Calculations on rhombohedral dibismuth triselenide (R-3m) with HSE06+D3 yield a calculated band gap of 0.58 eV. As measured, Bi2Se3 (R-3m) has a band gap of 0.27 eV (tetradymite, 298 K). With r2SCAN0, we obtain for Nd2Zr2O7 (Fd-3m) a Debye temperature of 548 K. Experiment gives it a Debye temperature of 514 K (pyrochlore, powder, calorimetric, heat capacity). With optB86b-vdW, we obtain for MnI2 (P-3m1) (remark: in its own antiferromagnetic order) a magnetic moment of 0.00 μB/atom. With revPBE+D3, we obtain for C14 ScMn2 (remark: in its own antiferromagnetic order) a magnetic moment of 0.00 μB/atom.